DFT results

Task: estimate the PET-MAD-S 1.6 (machine-learned potential) result for zirconium molybdenum nitride (ZrMoN2) (space group C2/m).
Answer: shear modulus (Hill average) 143.5 GPa and Young's modulus (Hill average) 360.7 GPa

Task: estimate the PET-OMat-S (machine-learned potential) result for MgTe (magnesium telluride) (space group Fm-3m).
Answer: shear modulus (Hill average) 31.80 GPa, Young's modulus (Hill average) 77.58 GPa and energy relative to the wurtzite structure 65.06 meV/atom

Q: What does DFT (PBEsol) give for antifluorite magnesium plumbide?
A: The shear modulus (Hill average) is 24.53 GPa, the Young's modulus (Hill average) is 61.04 GPa, the elastic constant C11 is 67.81 GPa, the elastic constant C12 is 25.69 GPa, the elastic constant C44 is 27.17 GPa and the Poisson's ratio (Hill average) is 0.244.
In experiments on Mg2Pb (Fm-3m), the shear modulus is 28.4 GPa (Voigt average from measured stiffnesses), the Young's modulus is 68.2 GPa, the C11 is 71.7 GPa, the C12 is 22.1 GPa, the C44 is 30.9 GPa and the Poisson's ratio is 0.21.

Task: estimate the PET-OMAD-S (machine-learned potential) result for rutile titanium dioxide (space group P42/mnm).
Answer: shear modulus (Hill average) 86.61 GPa, Young's modulus (Hill average) 229.4 GPa, elastic constant C11 241.0 GPa, elastic constant C12 208.7 GPa, elastic constant C13 157.8 GPa and elastic constant C33 472.8 GPa
In experiments on TiO2 (P42/mnm), the shear modulus is 112.4 GPa (rutile, ultrasonic), the Young's modulus is 283 GPa (rutile, ceramic), the C11 is 269 GPa, the C12 is 176 GPa (rutile, single crystal, 293 K), the C13 is 146 GPa (rutile, 298 K) and the C33 is 484 GPa (single crystal, 300 K).

Q: What does EAM (force field) give for intermetallic Fe2Co3Pt3 (space group Pmmm)?
A: The shear modulus (Hill average) is 54.59 GPa and the Young's modulus (Hill average) is 150.1 GPa.

Q: What does PET-OMat-S (machine-learned potential) give for intermetallic CoCu2Pd3In6 (space group P2/m)?
A: The shear modulus (Hill average) is 36.64 GPa, the Young's modulus (Hill average) is 96.62 GPa, the Poisson's ratio (Hill average) is 0.319, the longitudinal speed of sound in a polycrystal is 4.061 km/s, the transverse speed of sound in a polycrystal is 2.095 km/s and the elastic Debye temperature is 258.2 K.

Q: What does PET-MAD-S 1.6 (machine-learned potential) give for CaCl2 (calcium chloride) (space group Fm-3m)?
A: The shear modulus (Hill average) is 15.14 GPa, the Young's modulus (Hill average) is 40.84 GPa, the elastic constant C11 is 98.73 GPa, the elastic constant C12 is 18.00 GPa and the elastic constant C44 is 6.74 GPa.

Task: estimate the PET-OMat-S (machine-learned potential) result for intermetallic AgCd (space group Pm-3m).
Answer: shear modulus (Hill average) 16.35 GPa, Young's modulus (Hill average) 45.56 GPa, elastic constant C11 74.99 GPa, elastic constant C12 69.47 GPa, elastic constant C44 42.18 GPa and Poisson's ratio (Hill average) 0.394

Q: What does MACE-MPA-0 (machine-learned potential) give for chromium manganese sulfide (CrMnS2) (space group Imm2)?
A: The shear modulus (Hill average) is 27.08 GPa, the Young's modulus (Hill average) is 67.39 GPa, the Poisson's ratio (Hill average) is 0.244, the longitudinal speed of sound in a polycrystal is 4.263 km/s, the transverse speed of sound in a polycrystal is 2.480 km/s and the elastic Debye temperature is 324.2 K.

Task: estimate the Stillinger-Weber (force field) result for mercury zinc sulfide (HgZnS2) (space group P3m1).
Answer: shear modulus (Hill average) 28.10 GPa, Young's modulus (Hill average) 76.08 GPa, elastic constant C11 130.3 GPa, elastic constant C12 67.38 GPa, elastic constant C13 63.94 GPa and elastic constant C33 130.2 GPa

Q: What does SevenNet-l3i5 (machine-learned potential) give for hafnium tantalum oxide (HfTa3O8) (space group C2/m)?
A: The shear modulus (Hill average) is 68.02 GPa, the Young's modulus (Hill average) is 186.4 GPa, the Poisson's ratio (Hill average) is 0.370, the longitudinal speed of sound in a polycrystal is 5.858 km/s, the transverse speed of sound in a polycrystal is 2.660 km/s and the elastic Debye temperature is 387.6 K.

Q: What does PET-MAD-S 1.6 (machine-learned potential) give for TaWCN (space group Cm)?
A: The shear modulus (Hill average) is 185.9 GPa, the Young's modulus (Hill average) is 458.0 GPa, the Poisson's ratio (Hill average) is 0.232, the longitudinal speed of sound in a polycrystal is 5.925 km/s, the transverse speed of sound in a polycrystal is 3.500 km/s and the elastic Debye temperature is 524.0 K.